Computed values

According to r2SCAN, FeAl2 in Cmcm has a Vzz at the Fe nucleus of 3.63 ×10²¹ V/m² and a ηQ(Fe) of 0.59.
According to r2SCAN, Hf4C2BiSe in P-6m2 has a Vzz at the Se nucleus of 8.87 ×10²¹ V/m² and a ηQ(Se) of 0.00.
According to r2SCAN, KNaAmTaO5 in P4/nmm has a Vzz at the K nucleus of 1.97 ×10²¹ V/m², a ηQ(K) of 0.00, a size of the K NMR quadrupolar coupling CQ of 2.87 MHz, a highest zero-field quadrupole resonance frequency of the K nuclei of 1.43 MHz, a Vzz at the Na nucleus of 0.73 ×10²¹ V/m² and a ηQ(Na) of 0.00.
At the r²SCAN+rVV10 level, K2NaRhBr6 in P2_1/c shows a Vzz at the K nucleus of -0.70 ×10²¹ V/m², a ηQ(K) of 0.33, a size of the K NMR quadrupolar coupling CQ of 1.02 MHz, a highest zero-field quadrupole resonance frequency of the K nuclei of 0.521 MHz, a Vzz at the Na nucleus of -0.086 ×10²¹ V/m² and a ηQ(Na) of 0.71.
According to r2SCAN, SrSi(PO4)2 in C2/m has a Vzz at the P nucleus of -2.83 ×10²¹ V/m² and a ηQ(P) of 0.02.
At the r2SCAN level, Sc5Cu4Ga in P4/mmm shows a Vzz at the Ga nucleus of -3.83 ×10²¹ V/m², a ηQ(Ga) of 0.00, a size of the Ga NMR quadrupolar coupling CQ of 15.8 MHz and a highest zero-field quadrupole resonance frequency of the Ga nuclei of 7.92 MHz.
According to r2SCAN, Ca8PdIn2 in C2/m has a Vzz at the Pd nucleus of 4.38 ×10²¹ V/m², a ηQ(Pd) of 0.08, a size of the Pd NMR quadrupolar coupling CQ of 69.8 MHz, a highest zero-field quadrupole resonance frequency of the Pd nuclei of 20.9 MHz, a Vzz at the In nucleus of -8.06 ×10²¹ V/m² and a ηQ(In) of 0.37.
According to r²SCAN+rVV10, Tl2Sc2ZrSe6 in C2/m has a Vzz at the Zr nucleus of -0.94 ×10²¹ V/m², a ηQ(Zr) of 0.59, a size of the Zr NMR quadrupolar coupling CQ of 4.01 MHz and a highest zero-field quadrupole resonance frequency of the Zr nuclei of 1.13 MHz.
According to r2SCAN, CsK2(O2)3 in P6/mmm has a Vzz at the Cs nucleus of 20.6 ×10²¹ V/m², a ηQ(Cs) of 0.00, a size of the Cs NMR quadrupolar coupling CQ of 1.71 MHz, a highest zero-field quadrupole resonance frequency of the Cs nuclei of 0.365 MHz, a Vzz at the K nucleus of 0.194 ×10²¹ V/m² and a ηQ(K) of 0.29.
At the r2SCAN level, PdCu2Au in P4/mmm shows a Vzz at the Pd nucleus of 2.41 ×10²¹ V/m², a ηQ(Pd) of 0.00, a size of the Pd NMR quadrupolar coupling CQ of 38.4 MHz, a highest zero-field quadrupole resonance frequency of the Pd nuclei of 11.5 MHz, a Vzz at the Cu nucleus of 1.16 ×10²¹ V/m² and a ηQ(Cu) of 0.88.
At the r2SCAN level, LaIn2Sn2 in Cmcm shows a Vzz at the La nucleus of 4.23 ×10²¹ V/m², a ηQ(La) of 0.08, a size of the La NMR quadrupolar coupling CQ of 21.1 MHz and a highest zero-field quadrupole resonance frequency of the La nuclei of 4.52 MHz.
At the r²SCAN+U level, K3FeAs2O6 in P-3m1 shows a Vzz at the O nucleus of 11.7 ×10²¹ V/m², a ηQ(O) of 0.03, a size of the O NMR quadrupolar coupling CQ of 7.26 MHz and a highest zero-field quadrupole resonance frequency of the O nuclei of 2.18 MHz.
According to r2SCAN, Sc3Zn4Ge2 in P-62m has a Vzz at the Sc nucleus of -1.68 ×10²¹ V/m², a ηQ(Sc) of 0.61, a size of the Sc NMR quadrupolar coupling CQ of 8.95 MHz, a highest zero-field quadrupole resonance frequency of the Sc nuclei of 1.84 MHz, a Vzz at the Ge nucleus of -9.01 ×10²¹ V/m² and a ηQ(Ge) of 0.00.
At the r2SCAN level, Li4GeIrO6 in C2 shows a Vzz at the Ge nucleus of 1.93 ×10²¹ V/m², a ηQ(Ge) of 0.44, a size of the Ge NMR quadrupolar coupling CQ of 9.14 MHz and a highest zero-field quadrupole resonance frequency of the Ge nuclei of 1.50 MHz.
According to r2SCAN, Mg3Pd4Bi in R-3m has a Vzz at the Bi nucleus of 1.76 ×10²¹ V/m², a ηQ(Bi) of 0.00, a size of the Bi NMR quadrupolar coupling CQ of 18.0 MHz and a highest zero-field quadrupole resonance frequency of the Bi nuclei of 2.99 MHz.
According to r²SCAN+rVV10, Pb3(AsO4)Br3 in R3m has a Vzz at the Br nucleus of -9.08 ×10²¹ V/m², a ηQ(Br) of 0.16, a size of the Br NMR quadrupolar coupling CQ of 67.8 MHz and a highest zero-field quadrupole resonance frequency of the Br nuclei of 34.0 MHz.
According to r2SCAN, CaYGa in Cmcm has a Vzz at the Ca nucleus of -1.53 ×10²¹ V/m², a ηQ(Ca) of 0.97, a size of the Ca NMR quadrupolar coupling CQ of 1.51 MHz, a highest zero-field quadrupole resonance frequency of the Ca nuclei of 0.291 MHz, a Vzz at the Y nucleus of 4.87 ×10²¹ V/m² and a ηQ(Y) of 0.54.
At the r2SCAN level, ScPdZn2 in Cmcm shows a Vzz at the Sc nucleus of 2.95 ×10²¹ V/m², a ηQ(Sc) of 0.68, a size of the Sc NMR quadrupolar coupling CQ of 15.7 MHz, a highest zero-field quadrupole resonance frequency of the Sc nuclei of 3.20 MHz, a Vzz at the Pd nucleus of 9.59 ×10²¹ V/m² and a ηQ(Pd) of 0.40.
At the r²SCAN+rVV10 level, TlZnSbCl6 in P312 shows a Vzz at the Sb nucleus of 0.79 ×10²¹ V/m², a ηQ(Sb) of 0.00, a size of the Sb NMR quadrupolar coupling CQ of 10.4 MHz, a highest zero-field quadrupole resonance frequency of the Sb nuclei of 3.12 MHz, a Vzz at the Cl nucleus of -9.65 ×10²¹ V/m² and a ηQ(Cl) of 0.55.
At the r2SCAN level, Na4(AsO4)(OH) in Pnma shows a Vzz at the H nucleus of 4.56 ×10²¹ V/m², a ηQ(H) of 0.00, a size of the H NMR quadrupolar coupling CQ of 0.315 MHz, a highest zero-field quadrupole resonance frequency of the H nuclei of 0.237 MHz, a Vzz at the As nucleus of 2.45 ×10²¹ V/m² and a ηQ(As) of 0.31.
According to r2SCAN, Rb2RhAgH6 in P-3m1 has a Vzz at the Rb nucleus of 5.39 ×10²¹ V/m², a ηQ(Rb) of 0.00, a size of the Rb NMR quadrupolar coupling CQ of 17.4 MHz, a highest zero-field quadrupole resonance frequency of the Rb nuclei of 8.70 MHz, a Vzz at the Rh nucleus of 3.30 ×10²¹ V/m² and a ηQ(Rh) of 0.00.
At the r²SCAN+rVV10 level, AuAlTe2 in Pccm shows a Vzz at the Al nucleus of 0.22 ×10²¹ V/m², a ηQ(Al) of 0.44, a size of the Al NMR quadrupolar coupling CQ of 0.771 MHz, a highest zero-field quadrupole resonance frequency of the Al nuclei of 0.223 MHz, a Vzz at the Te nucleus of 11.8 ×10²¹ V/m² and a ηQ(Te) of 0.88.
According to r2SCAN, Ni12CuSb3 in P4/mmm has a Vzz at the Cu nucleus of 1.66 ×10²¹ V/m², a ηQ(Cu) of 0.00, a size of the Cu NMR quadrupolar coupling CQ of 8.85 MHz and a highest zero-field quadrupole resonance frequency of the Cu nuclei of 4.43 MHz.
At the r2SCAN level, w-BN shows a Vzz at the B nucleus of 0.078 ×10²¹ V/m², a ηQ(B) of 0.00, a size of the B NMR quadrupolar coupling CQ of 0.077 MHz, a highest zero-field quadrupole resonance frequency of the B nuclei of 0.038 MHz, a Vzz at the N nucleus of 0.45 ×10²¹ V/m² and a ηQ(N) of 0.00. Measurements on BN (P63/mmc) find a quadrupole coupling of 2.922 MHz (for B, for ¹¹B, at room temperature, by nuclear quadrupole resonance, on a flake about 30 nm thick).